Simulation summary

compound, symmetry, system, expt., method, cell volume per atom [Å3/atom]
InPbI2Br, Cm, -, -, r2SCAN+rVV10+SOC, 39.0
Zr₆ScGa₂N₃, C2/m, -, -, r2SCAN meta-GGA, 16.7
MgO, R3m, -, "MgO (Fm-3m): volume = 9.35 Å³/atom (300 K, diffraction)", optB86b-vdW, 12.0
AgCd₂GaSe₄, I4̄2m, -, -, optB88-vdW, 28.1
TiSnPtSe₆, P3m1, (0001)-plane biaxial strain: +1.2%, -, optB88-vdW, 23.9
Ag5Mg, R32, -, -, HSE06 hybrid DFT, 17.9
Mg₄SSeTe₂, Amm2, -, -, r2SCAN50, 28.0
La2YO3, C2/m, -, -, DFT (PBEsol), 15.5
Sc2ZrTiIn2, P-3m1, -, -, HISS, 21.8
Ga₃NP₂, Imm2, (001)-plane biaxial strain: +1.6%, -, r2SCAN meta-GGA, 17.2
Li₃AgGe₂O₆, P2₁, -, -, r2SCAN meta-GGA, 11.9
La2TeSeF2, Amm2, -, -, HSE06 hybrid DFT, 22.7